Computed values

Experiment gives Gd(C2H3O2)2(HCO2)·2H2O (P21/m) a volume of 9.88 Å³/atom (100 K, diffraction). Gd(C2H3O2)2(HCO2)·2H2O in #11 was studied in r²SCAN+rVV10, where its mean atomic volume equals 9.3 Å³/atom. La2BC in #12 was studied in PBEsol, where its B0 equals 37 GPa. Pt5Hg3 in P4/mmm was studied in r2SCAN, where its B0 equals 184 GPa. Within the Bethe-Salpeter equation (on r²SCAN's bands), β-sodium aluminate (gap: HSE06) is found to have a BSE binding energy of the lowest singlet exciton of 0.983 eV, an energy of the first non-dark singlet exciton relative to the lowest singlet of 55 meV and an energy of the lowest singlet exciton relative to the lowest triplet of 163.0 meV. TlTmHfSe4 in P-1 was studied in r²SCAN+rVV10, where its formation energy equals -1.55 eV atom⁻¹. Within r2SCAN, Co15Ge2Si3 in #123 is found to have a mean atomic volume of 11.1 Å³/atom. Within OFR2, B20 iron germanide is found to have a ρ of 8.73 g/cm³ and an electronic density of states at the Fermi level N(EF) of 0.73 per eV per atom. Y7Ir6 in #166 (spin polarisation off) was studied in r2SCAN, where its modulus of rigidity equals 38.1 GPa and its elastic modulus (E) equals 101 GPa. Within HSE06, Al3SbP2 in P-4m2 is found to have a calculated min. direct gap of 1.37 eV and a calculated fundamental gap including spin–orbit effects of 1.10 eV. A (1 0 0) slab of CsRbGdLuO4 in #51 was studied in r²SCAN+rVV10, where its ionization potential (IP) equals 1.61 eV. MgCdPtO4 in Imma was studied in r2SCAN, where its ρ equals 7.74 g/cm³, its energy relative to the most stable decomposition products equals -2 meV atom⁻¹ and its E_coh equals 4.35 eV atom⁻¹. Within r2SCAN, Li4Zn2GaNbS8 in #111 is found to have a modulus of rigidity of 16 GPa and an elastic modulus (E) of 41 GPa. Within r2SCAN, W2MoGeSi5 in #42 is found to have a formation energy of -0.28 eV atom⁻¹. Within HSE06, Ac2FeAlO6 in #225 is found to have a calculated min. direct gap of 3.59 eV. Within r²SCAN+rVV10, AgTiP2S6 in #5 is found to have a mean atomic volume of 21.0 Å³/atom. Within HSEsol, Mg4AgP3 in #44 is found to have a formation energy of -0.58 eV atom⁻¹. TaNbS3 in #8 was studied in r2SCAN, where its B0 equals 98 GPa. SrYSb in #129 was studied in r²SCAN+rVV10, where its ρ equals 5.03 g/cm³, its energy relative to the most stable decomposition products equals 63 meV atom⁻¹, its E_coh equals 4.01 eV atom⁻¹ and its electronic density of states at the Fermi level N(EF) equals 0.87 per eV per atom. In the lab, GeS2 (phase not stated) shows a density of 2.94 g/cm³ (287 K) and a cohesive energy of 3.63 eV per atom (heats of formation). Within r²SCAN+rVV10, germanium disulfide (GeS2) in #166 is found to have a ρ of 3.10 g/cm³, an energy relative to the most stable decomposition products of 167 meV atom⁻¹ and an E_coh of 3.64 eV atom⁻¹. Experimentally, NbSbO4 (Pna21) has a volume of 13.47 Å³/atom (diffraction). NbSbO4 in Pna21 was studied in r2SCAN, where its mean atomic volume equals 13.6 Å³/atom. CsLiHfTe3 in #63 was studied in r²SCAN+rVV10, where its ρ equals 5.97 g/cm³, its energy relative to the most stable decomposition products equals 5 meV atom⁻¹ and its E_coh equals 3.93 eV atom⁻¹. Within HSE06, RbGaS2 in C2/c is found to have a calculated band gap of 3.75 eV. W19S36 in #146 was studied in r²SCAN+rVV10, where its ρ equals 7.60 g/cm³, its energy relative to the most stable decomposition products equals 61 meV atom⁻¹ and its E_coh equals 5.75 eV atom⁻¹. Pd2CuAg in #166 was studied in r²SCAN+rVV10, where its modulus of rigidity equals 57 GPa and its elastic modulus (E) equals 154 GPa. Al28SiC20 in #148 was studied in SCAN, where its ρ equals 2.96 g/cm³. Within r2SCAN, a (1 0 0) slab of Sr2ZnHfO5 in #46 is found to have an E_surf of 0.87 J m⁻². Sc2Zr5GeSe14 in #2 was studied in r2SCAN, where its formation energy equals -1.52 eV atom⁻¹. Co4Zn2N in #65 was studied in r2SCAN, where its B0 equals 187 GPa. NiGaSn in #64 was studied in r2SCAN, where its formation energy equals -0.15 eV atom⁻¹. Li3SbAs2O9 in #147 was studied in r²SCAN+rVV10, averaged at 300 K, where its average hole effective mass equals 7.29 mₑ. NaLa(CN2)2 in #97 was studied in HSE06, where its calculated min. direct gap equals 4.44 eV. Within HSE06, CuAu7(SeO3)8 in #2 is found to have a calculated fundamental gap including spin–orbit effects of 0.74 eV.